DFT results

Crystal; Space group; Case; Theory; Volume [Å³ per atom]; measured
indium(I) bromide; Cmcm; -2% uniaxial strain along [100]; rev-vdW-DF2; 32; unstrained InBr (Cmcm): volume 32.67 Å³/atom (diffraction)
Nb1 S8 Ta2 W1; P-1; -; PET-MAD-S 1.6 (machine-learned potential); 19; -
Hf1 O6 Sn1 Zn2; R3; +2.4% biaxial strain in the (11-20) plane; SevenNet-0 (machine-learned potential); 12; -
B2NAs; P-6m2; -; rev-vdW-DF2; 13; -
FePd3Cu3Al; P-4m2; -; PET-OMat-S (machine-learned potential); 14; -
LaBiFe2O6; R32; -; PBEsol; 11; -
Co3 Ni1 Si8; C2/m; +0.8% biaxial strain in the (100) plane; GFN1-xTB (tight binding); 14; -
C1 N4 Zr5; R-3m; +0.8% biaxial strain in the (10-10) plane; PBEsol; 12; -
fluorite-type tin dioxide; -; -; MACE-MPA-0 (machine-learned potential); 11; SnO2 (P42/mnm): volume 11.91 Å³/atom (diffraction)
Na2Pb2Cl3I3; P-4m2; at 0.5 GPa; PET-OMat-S+D3(BJ) (machine-learned potential); 40; -
GaAl3B2N6; P3m1; at 8 GPa; LDA; 9; -
Hf4AlN3; P63/mmc; -; PBE; 14; -
Bi1 Tl1; R-3m; -; PET-OMAD-S (machine-learned potential); 30; -
ordered HgS0.5Se0.5; P3m1; -; r2SCAN; 28; -
CuSnO3; R32; -; PBEsol; 11; -
Ti1 W3; Cmmm; -; EAM (force field); 16; -
ZrTi3N4; Cmmm; -; LDA; 10; -
rocksalt cadmium telluride; -; -; LDA; 26; CdTe (F-43m): volume 34.01 Å³/atom (diffraction)
TiGe; F-43m; -; AM05; 24; -
Al2 Co1 Rh1; P4/mmm; -; LDA; 12; -
molybdenum trioxide; Cmcm; -; rev-vdW-DF2; 13; MoO3 (Pnma): volume 12.69 Å³/atom (diffraction)
As2 Ga3 P1; P3m1; -; PBE; 23; -
alpha-tin monoxide; P4/nmm; -; LDA; 17; volume 17.48 Å³/atom (diffraction)
Ba1 Ca1 O6 Sn2; P4/mmm; -; r2SCAN; 14; -
NbSiAs; P4/nmm; -; PBE; 16; volume 16.04 Å³/atom (diffraction)
Co1 Fe6 Mn1; P4/mmm; P4/mmm order with 100% unlike pairs; PBE; 11; -
hexagonal diamond silicon; P6_3/mmc; -; SCC-DFTB (tight binding); 20; Si (Fd-3m): volume 20.02 Å³/atom (298 K, diffraction)
As1 Pd2; Cmc2_1; +0.75% biaxial strain in the (001) plane; SevenNet-0 (machine-learned potential); 16; unstrained As1 Pd2 (Cmc21): volume 14.98 Å³/atom (diffraction)
ordered PbSe0.5Te0.5; P3m1; -; PBE; 41; -
lanthanum chromite; P6_3/mmc; -; SevenNet-0 (machine-learned potential); 15; LaCrO3 (Pnma): volume 11.71 Å³/atom (298 K, diffraction)
selenium; C2/m; -; PBE+D3(BJ); 22; Se (P21/c): volume 30.13 Å³/atom (diffraction)
ordered AlP0.5Sb0.5; F-43m; -; PBE; 25; -